Compound & Space group & Functional & Result & lab value \\
\hline
FeRu2 & P21/m & PBEsol & N(E) within ~0.4 eV of E_F 1.194 states/eV per atom; maximum site-projected spin moment 1.583 μB & - \\
monoclinic Na4MgSi2Se6 & C2 & HSE06 & theoretical smallest valence-to-conduction band gap at the same k-point 3.840 eV & band gap = 2.85 eV (UV-vis-NIR diffuse reflectance) \\